Simulation summary

ScGaN2 (space group P3m1) by PET-OMAD-S (machine-learned potential) → E_form -1.13 eV per atom
ordered Ga0.8Al0.2P0.8As0.2 (space group R3m, no. 160) by PBEsol → E_form -0.41 eV per atom
In2AsO5 (space group P-1, no. 2) by PBE → E_form -1.37 eV per atom
ZrSnSe4 (space group P2/m), sheet, 1 layer by PBE+D3(BJ) → E_form -0.70 eV per atom
monoclinic CoSb2 (space group P21/c) by MACE-MPA-0 (machine-learned potential) → E_form -0.18 eV per atom; vs measured: formation enthalpy = -54 kJ/mol (298 K)
MoW2Sn6 (space group C222, no. 21) by vdW-DF-cx (remark: doubtful: it includes the strain energy of another functional's geometry) → E_form 0.41 eV per atom
B2CSe (space group R3m) by PET-OMAD-S (machine-learned potential) (remark: doubtful: it includes the strain energy of another functional's geometry) → E_form 0.20 eV per atom
GeSiN2O (space group P2_1, no. 4) by PBE (remark: doubtful: it includes the strain energy of another functional's geometry) → E_form -1.03 eV per atom
ordered Hf0.5Zr0.5B2 (space group Immm, no. 71) by PBE → E_form -1.02 eV per atom
Ga3SbS4 (space group I4/mmm, no. 139) by LDA (remark: doubtful: it includes the strain energy of another functional's geometry) → E_form -0.40 eV per atom
WS2 (space group P63/mmc), sheet, 1 layer by PBE+D3(BJ) → E_form -0.85 eV per atom
Hf5Zr2N7 (space group Immm, no. 71) by LDA → E_form -2.21 eV per atom
Si6Sn5Ge (space group Cm, no. 8) by r2SCAN (remark: doubtful: it includes the strain energy of another functional's geometry) → E_form 0.12 eV per atom
CsCl-type FeRh by RPBE (remark: doubtful: it includes the strain energy of another functional's geometry) → E_form -0.08 eV per atom
ordered NiGe0.5Si0.5 (space group Pmn2_1, no. 31) by LDA (remark: doubtful: it includes the strain energy of another functional's geometry) → E_form -0.41 eV per atom
MgSn2Ge3O6 (space group Pmm2, no. 25) by rev-vdW-DF2 (remark: doubtful: it includes the strain energy of another functional's geometry) → E_form -1.51 eV per atom
ThSe3 (space group P21/m) by MACE-MPA-0+D3(BJ) (machine-learned potential) (remark: doubtful) → E_form -1.39 eV per atom
AuCl (space group I4_1/amd, no. 141) by r2SCAN+D3(BJ) (remark: doubtful: it includes the strain energy of another functional's geometry) → E_form -0.29 eV per atom; vs measured: formation enthalpy = -35.2 kJ/mol (298 K)
MgAl2H8 (space group P-3m1, no. 164), two-dimensional (2D) nanosheet, 1L nanosheet by PBEsol+D3(BJ) → E_form 0.07 eV per atom
PtCu2 (space group Immm, no. 71) by RPBE (remark: doubtful: it includes the strain energy of another functional's geometry) → E_form -0.12 eV per atom
LaGa2 (space group Imma, no. 74) by vdW-DF-C09 → E_form -0.67 eV per atom; vs measured: LaGa2 (P6/mmm): formation enthalpy = -207.6 kJ/mol (298 K, direct synthesis calorimetry)
NaLiSi4N6 (space group Cm) by PBE (remark: doubtful: it includes the strain energy of another functional's geometry) → E_form -1.10 eV per atom
Ga2NP (space group P3m1, no. 156) by MACE-MPA-0 (machine-learned potential) → E_form -0.21 eV per atom
AlGa2B3N6 (space group Cm) by PET-OMat-S (machine-learned potential) → E_form -0.65 eV per atom